| crystal | space group | case | functional | result | experiment |
|---|---|---|---|---|---|
| Ni2Pd2PtAg (103) | P4/mmm | - | r2SCAN | work function Φ 4.77 eV | - |
| VN (10-11) | P6_3/mmc | - | r2SCAN | E_surf 2.43 J/m2 | - |
| bismite (Bi2O3) | - | - | G0W0 with spin-orbit coupling | theoretical band gap Eg 3.24 eV | band gap = 2.8 eV (approximate) |
| BaSrBe4P4 | Cmmm | - | r2SCAN | cell volume per atom 17.5 Å^3/atom | - |
| Ta2OsSi | P42/n | - | r2SCAN | ρ 15.32 g/cm3; decomposition energy (negative if stable) 34 meV per atom; cohesive energy (E_coh) 7.71 eV per atom; DOS at the Fermi level 0.39 per eV per atom | - |
| YCu2 | Imma | spin-restricted | r2SCAN | theoretical band gap Eg 0.00 eV | YCu2 (Imma): band gap = 0 eV (a metal, no gap) |
| Fe(AsF6)2F | Pnma | - | r²SCAN+U+rVV10 | bulk modulus B 19 GPa | - |
| Z-phase CrTaN | P4/nmm | - | r2SCAN | maximum local moment m_max 0.89 Bohr magnetons; spontaneous magnetization 0.00 T; absolute DOS spin polarization at EF 0.00 %; min(E_non-FM) − EFM -10.2 meV per magnetic atom | - |
| Nb3P4 | Cm | - | r²SCAN+rVV10 | theoretical band gap Eg 0.00 eV | - |
| Fe4F13 | R3 | - | r²SCAN+U | net magnetic moment μ 0.15 Bohr magnetons per atom | - |
| Mn5SiO12 | Cmmm | - | r²SCAN+U | maximum local moment m_max 2.52 Bohr magnetons; spontaneous magnetization 0.00 T; min(E_non-FM) − EFM -31 meV per magnetic atom | - |
| MnTi2O6 | I4_1/amd | - | HSE06 | E (HSE06) 184 GPa; shear modulus (HSE06) 68 GPa; bulk modulus calculated with the HSE06 hybrid functional 205 GPa; E/ρ 44.1 GPa cm³/g | - |
| BaFe2GeSe6 | C2/c | - | r2SCAN | ρ 4.48 g/cm3; decomposition energy (negative if stable) 79 meV per atom; cohesive energy (E_coh) 3.78 eV per atom | - |
| Mg2Ti(CN2)N2 | P-3m1 | - | r²SCAN+rVV10 | net magnetic moment μ 0.00 Bohr magnetons per atom | - |
| Sr2Mg3O5 | P-1 | - | r2SCAN | cell volume per atom 12.8 Å^3/atom | - |
| In5As4P | I4/m | - | r²SCAN+rVV10 | net magnetic moment μ 0.00 Bohr magnetons per atom | - |
| Mn3ClF5 | Cmmm | - | r²SCAN+U | maximum local moment m_max 4.30 Bohr magnetons; spontaneous magnetization 0.00 T; min(E_non-FM) − EFM -20 meV per magnetic atom | - |
| NbBeB | P-6m2 | plane: (0 0 1), along: 1 0 0 | r2SCAN | ideal strength τ_max for (001)[100] shear 47.9 GPa; shear strain at peak stress 30 % | - |
| galena (PbS) | Fm-3m | (210) surface | r²SCAN+rVV10 | E_surf 0.44 J/m2 | - |
| ScHf3N5 | Cmcm | - | r²SCAN+rVV10 | cell volume per atom 11.7 Å^3/atom | - |
| LiBe2AlO4 | R3m | - | AFQMC on cohesion (against r²SCAN) | AFQMC correction to E_coh -0.04 eV per atom | - |
| CuHf2O5 | P2_12_12_1 | - | r2SCAN | ρ 8.59 g/cm3; decomposition energy (negative if stable) 130 meV per atom; cohesive energy (E_coh) 6.77 eV per atom | - |
| YRu3P4 | P-1 | - | r²SCAN+rVV10 | cell volume per atom 15.4 Å^3/atom | - |
| FePd2Al3 | P4/mmm | - | r2SCAN | bulk modulus B 156 GPa | - |